Simulation summary

formula; symmetry; system; functional; remark; volume [Å3/atom]; experiment
B2 MgAg; -; -; PBEsol; -; 17.7; volume = 16.85 Å³/atom (diffraction)
cubic perovskite PbSnO3; -; external pressure of 4 GPa; PBE; -; 13.7; PbSnO3 (Fd-3m) at ambient pressure: volume = 15.39 Å³/atom (diffraction)
SnOS; P2_13; -; PBE; doubtful; 16.3; -
ordered Sc0.75Ga0.25N; Pmmm; -; rev-vdW-DF2; -; 11.0; -
Hg2SeTe; P3m1; -; PBE; -; 33.9; -
ordered Hf0.25Zr0.75C; Pm-3m; ε_[111] = +1%, uniaxial; PBEsol; -; 12.7; -
wurtzite ZnSe; P6_3mc; +0.75% equibiaxial strain in (0001); Stillinger-Weber (force field); -; 23.0; unstrained ZnSe (P63mc): volume = 22.39 Å³/atom (diffraction)
olivine LiMnPO4; -; -1.2% equibiaxial strain in (001); PBE; -; 10.9; unstrained LiMnPO4 (Pnma): volume = 10.81 Å³/atom (diffraction)
ordered In0.75Al0.25N; Pm; -; PBEsol; -; 14.0; -
Ge5Si; Imm2; ε_[100] = -3%, uniaxial; LDA; -; 21.0; -
MnB2; P6/mmm; -; PBEsol; not the ground state; 7.3; volume = 7.93 Å³/atom (diffraction)
PtPdSi2; Pmn21; +1.6% biaxial strain in the (001) plane; LDA; -; 14.8; -
CdMnTe2; R3m; external pressure of 1.5 GPa; PET-OMat-S (machine-learned potential); -; 32.8; -
ZrTiS4; P-3m1; -2.4% biaxial strain in the (0001) plane; LDA; -; 18.3; -
A15 V3Ga; -; -; PBEsol; -; 13.3; -
Bi3SbTe6; R3m; +1% equibiaxial strain in (001); GFN1-xTB (tight binding); -; 30.5; -
Pb4S3Se; R-3m; -; PBEsol; -; 26.3; -
CdSO4; Cmcm; -; r2SCAN; -; 12.2; CdSO4 (Pmn21): volume = 12.12 Å³/atom (diffraction)
Na5SrCaP3; I-4m2; -; PET-OMat-S+D3(BJ) (machine-learned potential); -; 24.5; -
GeC; P63/mmc; started as NiAs type; rev-vdW-DF2; -; 10.7; -
K2SbNbO6; Pmm2; -; MACE-MPA-0 (machine-learned potential); -; 13.2; -
wurtzite MgTe; P63mc; +2.4% biaxial strain in the (0001) plane; PBEsol; -; 34.2; unstrained MgTe (P63mc): volume = 33.00 Å³/atom (diffraction)
Ti2TaMoSi4; Pmm2; -0.75% equibiaxial strain in (001); PBEsol; -; 14.7; -
B2NP; P-4m2; Pm ordered phase, 67% dissimilar pairs; PET-OMat-S (machine-learned potential); -; 8.8; -